{"formula": "rhombohedral Ca1 Cl6 Ge1 Na2", "sg": "R3", "case": "(0001) plane strained biaxially by -2.25%", "xc": "r²SCAN", "remark": "without LO-TO splitting", "highest Γ-point phonon frequency [1/cm]": 245}
{"formula": "Pt4GaSi", "sg": "P4/mmm", "xc": "HSE06", "formation enthalpy [eV/atom]": -0.81}
{"formula": "rhombohedral Al1 In2 N4 Sc1", "sg": "R-3m", "xc": "LDA", "remark": "doubtful: it includes the strain energy of another functional's geometry", "formation enthalpy [eV/atom]": -0.88}
{"formula": "monoclinic Ba1 O6 Pd2 Ra3", "sg": "C2", "xc": "LDA", "N(E) within ~0.4 eV of EF [states/eV per atom]": 0.245}
{"formula": "tetragonal Cu1 Ga2 Ir2 Ti2 V1", "sg": "P-4m2", "xc": "HSE06", "mean atomic volume [Å³/atom]": 14.1}
{"formula": "monoclinic Cl1 I3 Pb1 Tl2", "sg": "Cm", "xc": "GGA-PBEsol", "ρ [g/cc]": 5.862, "nearest-neighbor distance averaged over all atoms [Å]": 3.073, "cell length a [Å]": 16.49, "unit-cell parameter b [Å]": 4.581, "c-axis lattice parameter [Å]": 8.936, "β angle of the conventional unit cell [degrees]": 120.0}
{"formula": "orthorhombic Bi2 O6 Se1", "sg": "Ccce", "xc": "r2SCAN+D4", "theoretical min. direct gap [eV]": 2.773}
{"formula": "tetragonal Cu1 O4 Sr2", "sg": "I4/mmm", "xc": "HSE06", "remark": "without LO-TO splitting", "highest Γ-point phonon frequency [1/cm]": 533}
{"formula": "monoclinic As1 Bi1 P1 Sb1 Sc4", "sg": "P2/m", "xc": "r²SCAN", "formation enthalpy [eV/atom]": -1.30}
{"formula": "tetragonal F1 K2 Rb1 Te1", "sg": "P4/mmm", "xc": "HLE17", "theoretical bandgap [eV]": 3.20}
{"formula": "tetragonal Al2 As1 B1 P2", "sg": "I-4m2", "xc": "PET-OMat-S (machine-learned potential)", "elastic stiffness c44 [GPa]": 59.43, "Poisson's ratio (Hill)": 0.262, "Vickers hardness (empirical model) [GPa]": 7.941, "isotropic aggregate VP [km/s]": 7.317, "S-wave velocity of the polycrystalline material [km/s]": 4.158, "Debye temperature (elastic) [K]": 521.8}
{"formula": "V4AgCuC2", "sg": "P-6m2", "xc": "GGA-PBEsol", "mean atomic volume [Å³/atom]": 11.7}
{"formula": "orthorhombic Au2 Ca1 Sr1 Zn1", "sg": "Imm2", "case": "+2% [001] uniaxial strain", "xc": "GGA-PBEsol", "N(E) within ~0.2 eV of EF [states/eV per atom]": 0.463, "elastic strain energy [meV per atom]": 1.901, "applied uniaxial stress (σ > 0 for tension) [GPa]": 1.228}
{"formula": "tetragonal Co1 Ge1 Ta4", "sg": "I422", "xc": "LDA", "N(E) within ~0.4 eV of EF [states/eV per atom]": 0.826}
{"formula": "trigonal In1 N3 Sc2", "sg": "P-3m1", "xc": "r2SCAN0", "theoretical min. direct gap [eV]": 4.347}
{"formula": "Mn5Ni", "sg": "P-62m", "xc": "MACE-MPA-0 (machine-learned potential)", "frequency of the lowest Γ-point optical mode (negative values denote imaginary frequencies) [1/cm]": 117.7}
{"formula": "orthorhombic B3 In1 P2 Sb2", "sg": "Cmm2", "xc": "HSE06", "theoretical bandgap [eV]": 0.00}
{"formula": "hexagonal Br1 H1 I1 La1", "sg": "P63mc", "xc": "PET-MAD-S 1.6+D3(BJ) (machine-learned potential)", "remark": "without LO-TO splitting", "highest Γ-point phonon frequency [1/cm]": 881}
{"formula": "ε-tetramanganese nitride", "case": "+1.5% [001] uniaxial strain, lateral dimensions fixed", "xc": "r2SCAN+rVV10", "N(E) within ~0.2 eV of EF [states/eV per atom]": 0.850, "spin polarization near the Fermi level [%]": -65.89, "largest atomic spin magnetic moment [Bohr magnetons]": 3.903, "elastic strain energy [meV per atom]": 1.549, "applied uniaxial stress (σ > 0 for tension) [GPa]": 2.514, "measured": "unstrained Mn4N (perovskite type, Pm-3m): ordered moment 0.9 μB (for Mn, Mn(f) site, antiparallel to Mn(e))"}
{"formula": "defect chalcopyrite zinc gallium selenide", "xc": "r2SCANh", "theoretical bandgap [eV]": 2.58, "measured": "band gap 2.2 eV (defect chalcopyrite, 298 K, approximate)"}
{"formula": "rhombohedral bismuth", "sg": "R-3m", "case": "(11-20) plane strained biaxially by +0.8%", "xc": "HSE12", "theoretical bandgap [eV]": 0.00, "measured": "unstrained Bi (R-3m): smallest direct gap 0.01 eV (0 K, L-point gap of a semimetal, indirect band overlap)"}
{"formula": "PtIn2", "sg": "Fm-3m", "case": "+2.4% biaxial strain in the (111) plane", "xc": "LDA", "mean atomic volume [Å³/atom]": 21.6, "measured": "unstrained PtIn2 (Fm-3m): volume 21.48 Å³/atom (diffraction)"}
{"formula": "tetragonal Au1 In2", "sg": "I4/mcm", "xc": "TM", "mean atomic volume [Å³/atom]": 21.5, "measured": "Au1 In2 (Fm-3m): volume 22.91 Å³/atom (diffraction)"}
{"formula": "tetragonal Au1 Pt5", "sg": "P4/mmm", "case": "(001) plane strained biaxially by -1.2%", "xc": "HSE12", "N(E) within ~0.2 eV of EF [states/eV per atom]": 0.895, "mean in-plane stress (negative in compression) [GPa]": -0.618}
{"formula": "orthorhombic B4 Sc1 V1", "sg": "Immm", "case": "using the ScTaB4 cell parameters", "xc": "LDA", "N(E) within ~0.2 eV of EF [states/eV per atom]": 0.224}
{"formula": "indium phosphide", "case": "(110) plane strained biaxially by -2.25%", "xc": "r²SCAN", "ρ [g/cc]": 4.842, "nearest-neighbor distance averaged over all atoms [Å]": 2.523, "smallest first-neighbour distance of phosphorus [Å]": 2.523, "first-shell P bond distance (max.) [Å]": 2.544, "ε⊥ (normal to the (110) plane) [%]": 1.664, "measured": "unstrained InP (cubic -43m, F-43m): density 4787 kg/m³"}
{"formula": "HfZrRuN3", "sg": "P3m1", "xc": "GGA-PBEsol", "basal-plane ρλ [10⁻¹⁶ Ω m²]": 13.92, "out-of-plane (c-axis) ρλ product [10⁻¹⁶ Ω m²]": 10.10, "Poisson's ratio (Hill)": 0.264, "isotropic aggregate VP [km/s]": 6.989, "S-wave velocity of the polycrystalline material [km/s]": 3.956, "Debye temperature (elastic) [K]": 592.9}
{"formula": "monoclinic Br2 Cd1 O2 Sr2", "sg": "C2/m", "xc": "RS-DDH", "theoretical bandgap [eV]": 5.38}
{"formula": "CoGe4", "sg": "Ccce", "xc": "MACE-MPA-0 (machine-learned potential)", "remark": "doubtful", "formation enthalpy [eV/atom]": -0.05}
{"formula": "cubic Ba1 Sn1 Sr1", "sg": "F-43m", "xc": "LC-ωPBE", "theoretical min. direct gap [eV]": 4.614}
{"formula": "LaAlS2", "sg": "Pm", "xc": "HSE06", "Γ-point frequency of the computational cell's topmost phonon branch [1/cm]": 408.0}
{"formula": "Pd7Al", "sg": "Fm-3m", "xc": "PET-OMat-S (machine-learned potential)", "mean atomic volume [Å³/atom]": 15.1}